Crystal	Symmetry	System	Method	Result	measured
molybdenum monophosphide	Cmcm	-	HSE06	computed energy gap 0.00 eV	MoP (P-6m2): band gap 0 eV (a metal, no gap)
Sr2Au2CoO2S2	I4/mmm	-	PBEsol	lowest zone-centre optic mode frequency (negative when imaginary) -68.18 cm⁻¹	-
As3 B2 Ga4 Sb3	P3m1	biaxial ε∥ = +1.5%, (0001) plane	LDA	strain energy per atom 4.460 meV atom⁻¹; average of the two in-plane principal stresses (tension taken as positive) 2.119 GPa	-
TaRu5Si4	P4/mmm	-	r2SCAN+SOC	E_f -0.62 eV/atom	-
B4 N3 P1	Cm	biaxial ε∥ = -0.5%, (001) plane	PBEsol	volume 7.2 Å³/atom	-
Ag1 Au2 Zn1	Fm3̄m	under 16 GPa	r2SCAN	length of lattice vector a 6.231 Å; theoretical density 15.57 g/cm^3; average distance from each atom to its closest neighbor 2.698 Å; average nearest-neighbor distance at the 8-coordinate Au site 2.698 Å	-
Cd2 P1 Sb3 Si2	C2	-	r2SCAN+SOC	computed energy gap 0.67 eV	-
Hf1 O4 Sr2	Pbam	-	r2SCAN	volume 14.8 Å³/atom	-